| Formula | Symmetry | System | Theory | Remark | Result | experiment |
|---|---|---|---|---|---|---|
| MoVB4 | Pmmm, no. 47 | neutral point defect v_B (site 2 of 2), calculated in a cell of 24 atoms | PBEsol | - | density of states within about 0.4 eV of the Fermi energy 0.391 states/eV per atom | - |
| ordered GaP0.5Sb0.5 | P3m1, no. 156 | - | LDA | - | density of states within about 0.4 eV of the Fermi energy 0.082 states/eV per atom | - |
| Al6Pt6W | Cm, no. 8 | neutral point defect V_Al (site 4 of 4), calculated in a cell of 26 atoms | PBE | - | density of states within about 0.4 eV of the Fermi energy 0.412 states/eV per atom | - |
| half-Heusler SnPtMn | - | - | LDA | - | density of states within about 0.4 eV of the Fermi energy 0.570 states/eV per atom; near-E_F spin polarization -9.15 %; max. atomic spin moment m_s 3.517 Bohr magnetons | ordered moment = 3.52 μB (cubic half-Heusler, for Mn, 2 K, powder neutron diffraction) |
| C15 Al2Sc | - | point defect Hf_Sc, 12.5% Hf-doped | r²SCAN | - | density of states within about 0.4 eV of the Fermi energy 0.462 states/eV per atom | - |
| Ni2CoB3 | Amm2, no. 38 | - | r²SCAN | - | density of states within about 0.4 eV of the Fermi energy 0.373 states/eV per atom | - |
| MoN (molybdenum mononitride) | Amm2, no. 38 | -3% biaxial strain in the (10-10) plane | PBEsol | - | density of states within about 0.4 eV of the Fermi energy 0.512 states/eV per atom | - |
| Pd | Fm-3m | - | PBEsol | doubtful | density of states within about 0.4 eV of the Fermi energy 1.584 states/eV per atom | - |
| ordered Hf0.8Zr0.2C | Immm, no. 71 | - | rev-vdW-DF2 | - | density of states within about 0.4 eV of the Fermi energy 0.149 states/eV per atom | - |
| MoNbSe4 | Pmma, no. 51 | point defect As_Se (next to 1 Mo and 2 Nb), 1/16 substitution | r2SCAN+D3(BJ) | doubtful: the cells may differ in a second way, such as a distortion that only some of them made, so their differences needn't come from the stated change | density of states within about 0.4 eV of the Fermi energy 0.467 states/eV per atom | - |
| PtHfSe4 | P-3m1, no. 164 | neutral point defect Pt_Se (next to 3 Hf), calculated in a cell of 24 atoms | rev-vdW-DF2 | - | density of states within about 0.4 eV of the Fermi energy 0.070 states/eV per atom | - |
| HfTi2CN2 | I4/mmm, no. 139 | - | PBE | - | density of states within about 0.4 eV of the Fermi energy 0.374 states/eV per atom | - |
| B6N3SbP2 | P31m, no. 157 | - | r2SCAN+SOC | - | density of states within about 0.4 eV of the Fermi energy 0.036 states/eV per atom | - |
| NbMoW2Te8 | Pm | - | LDA | - | density of states within about 0.4 eV of the Fermi energy 0.332 states/eV per atom | - |
| AgSbI4 | P3m1, no. 156 | point defect Bi_Sb, 1/4 substitution | PBE+D3 | doubtful: the average over energy may be far from the value at the Fermi level itself, and can even change the other way | density of states within about 0.4 eV of the Fermi energy 0.444 states/eV per atom | - |
| Ta2HfC3 | P-3m1, no. 164 | neutral point defect V_Ta, calculated in a cell of 24 atoms | LDA | - | density of states within about 0.4 eV of the Fermi energy 0.261 states/eV per atom | - |
| Fe6ZrSi6 | P6/mmm, no. 191 | - | PBEsol | not the ground state | density of states within about 0.4 eV of the Fermi energy 0.859 states/eV per atom; near-E_F spin polarization -44.19 %; max. atomic spin moment m_s 1.202 Bohr magnetons | - |
| A15 GaMo3 | - | point defect Pb_Ga, 1/8 substitution | PBE | - | density of states within about 0.4 eV of the Fermi energy 0.489 states/eV per atom | - |
| rutile ruthenium oxide | - | point defect Ga_Ru, 1/8 substitution | PBE | - | density of states within about 0.4 eV of the Fermi energy 0.640 states/eV per atom | - |
| RuNbBa2O6 | Fm-3m, no. 225 | point defect La_Ba, 1/8 substitution | r²SCAN | doubtful | density of states within about 0.4 eV of the Fermi energy 0.250 states/eV per atom; near-E_F spin polarization -82.85 % | - |
| PtHgIn | P3m1 | Cd substituting for In (site 3 of 3), 1 in 12 | PBEsol | - | density of states within about 0.4 eV of the Fermi energy 0.385 states/eV per atom | - |
| NiPtTe2 | P-3m1, no. 164 | - | PBE | - | density of states within about 0.4 eV of the Fermi energy 0.642 states/eV per atom | - |
| ReTiSi | P31m, no. 157 | point defect Mo_Re, 1/9 substitution | AM05 | - | density of states within about 0.4 eV of the Fermi energy 0.348 states/eV per atom | - |
| ZrNbMo4S12 | Cm | - | optB88-vdW | - | density of states within about 0.4 eV of the Fermi energy 0.445 states/eV per atom; energy relative to the composition-weighted average of NbMo2S6 and ZrMo2S6 in their Cm forms 2.815 meV/atom | - |